Calculations on Si3As4 in C2/m with HSE06 yield a calculated smallest direct gap of 1.40 eV. With HSE06+D3, we obtain for Ga2SiTe in I-42d a calculated smallest direct gap of 1.52 eV, a calculated Eg^SOC of 1.22 eV, a mass density of 4.92 g/cm³ and a formation energy ΔEcp relative to the most competing phases of 37 meV/atom. Calculations on La2ScGaO6 in P21/c with HSE06 yield a calculated smallest direct gap of 6.15 eV, a calculated Eg^SOC of 6.15 eV, a mass density of 6.48 g/cm³ and a formation energy ΔEcp relative to the most competing phases of 30 meV/atom. With HSE06, we obtain for Cs6Cd6Te11 in P1 a calculated smallest direct gap of 1.02 eV and a calculated Eg^SOC of 1.00 eV. Calculations on Zr3Pt3Sb4 in I-43d with HSE06 yield a calculated smallest direct gap of 1.37 eV and a calculated Eg^SOC of 1.04 eV. With HSE06, we obtain for BeGeN2 in Pmc21 a calculated smallest direct gap of 4.86 eV, a calculated Eg^SOC of 4.86 eV, a mass density of 4.99 g/cm³ and a formation energy ΔEcp relative to the most competing phases of -152 meV/atom. As measured, it has a band gap of 4.9 eV (powder, diffuse reflectance). With HSE06+D3, we obtain for CuIn2Se3Cl in Cm a calculated smallest direct gap of 1.30 eV, a calculated Eg^SOC of 1.26 eV, a mass density of 5.16 g/cm³ and a formation energy ΔEcp relative to the most competing phases of 52 meV/atom. Calculations on CdAlGe3Si3AsS in Cm with HSE06 yield a calculated smallest direct gap of 1.66 eV. With HSE06, we obtain for GdAlO3 perovskite a calculated smallest direct gap of 6.83 eV and a calculated Eg^SOC of 6.65 eV. Experimentally, it has an optical gap of 7.08 eV (host exciton energy). With HSE06, we obtain for CsSnBi in Pnma a calculated smallest direct gap of 1.78 eV and a calculated Eg^SOC of 1.53 eV. With HSE06, we obtain for Ca2Zr7O16 in R-3 a calculated smallest direct gap of 5.62 eV and a calculated Eg^SOC of 5.49 eV. Calculations on WO3 in R-3c with HSE06 yield a calculated smallest direct gap of 2.15 eV. In the lab, WO3 (P21/c) shows a smallest direct gap of 3.5 eV (direct optical gap, photoelectrochemical). With HSE06, we obtain for Hf3Ni3Bi3Sb in R3c a calculated smallest direct gap of 0.99 eV. With r²SCANh, we obtain for ZnTiN2 in P3m1 a calculated smallest direct gap of 2.32 eV, a mass density of 5.57 g/cm³ and a formation energy ΔEcp relative to the most competing phases of 45 meV/atom. With HSEsol, we obtain for LiThAgAs2 in P3m1 a calculated smallest direct gap of 1.73 eV, a calculated Eg^SOC of 1.08 eV, a mass density of 7.58 g/cm³ and a formation energy ΔEcp relative to the most competing phases of -9 meV/atom. Calculations on GaAl2As3 in Cc with HSE06 yield a calculated smallest direct gap of 2.32 eV, a calculated Eg^SOC of 1.98 eV, a mass density of 4.20 g/cm³ and a formation energy ΔEcp relative to the most competing phases of 3 meV/atom. Calculations on ScAsSe2S in Pnma with HSE06 yield a calculated smallest direct gap of 1.91 eV. Calculations on Sr3Ca6Sn2GeS12 in P3m1 with HSE06 yield a calculated smallest direct gap of 1.40 eV. With HSE06, we obtain for KLi11B2P2(PO4)4 in Imm2 a calculated smallest direct gap of 1.18 eV. With HSE06, we obtain for HfSnO4 in Pmmm a calculated smallest direct gap of 3.80 eV. Calculations on CsCuSiTe3 in C2221 with r²SCAN+rVV10 yield a calculated smallest direct gap of 1.43 eV. Calculations on Ra2SiO4 in C2/m with r2SCAN yield a calculated smallest direct gap of 4.63 eV. With HSE06, we obtain for Tl4SnTe3 in I4/mcm a calculated smallest direct gap of 0.22 eV. Calculations on ZnRu2Te5 in Imm2 with HSE06 yield a calculated smallest direct gap of 1.33 eV. With HSE06, we obtain for CaHfF6 in Fm-3m a calculated smallest direct gap of 9.53 eV. With HSE06, we obtain for NaLuMg6S8 in R3m a calculated smallest direct gap of 4.18 eV, a mass density of 2.76 g/cm³ and a formation energy ΔEcp relative to the most competing phases of 21 meV/atom. With r²SCAN0, we obtain for HgSi2O5 in P21/c a calculated smallest direct gap of 6.49 eV, a mass density of 4.44 g/cm³ and a formation energy ΔEcp relative to the most competing phases of 22 meV/atom. With HSE06, we obtain for CsDySb2Te5 in Pnma (remark: 4f levels left out) a calculated smallest direct gap of 1.47 eV. Calculations on Ga2GeSe in P-4m2 with HSE06 yield a calculated smallest direct gap of 0.75 eV, a mass density of 5.02 g/cm³ and a formation energy ΔEcp relative to the most competing phases of 16 meV/atom. Calculations on Pb2Pt3O8 in R-3m with HSE06 yield a calculated smallest direct gap of 2.28 eV. Calculations on BaHf(BO3)2 in R-3 with HSE06 yield a calculated smallest direct gap of 6.61 eV and a calculated Eg^SOC of 6.60 eV. Calculations on CaCdTi2O6 in P21/m with r²SCANh yield a calculated smallest direct gap of 3.54 eV, a calculated Eg^SOC of 3.53 eV, a mass density of 5.21 g/cm³ and a formation energy ΔEcp relative to the most competing phases of 10 meV/atom.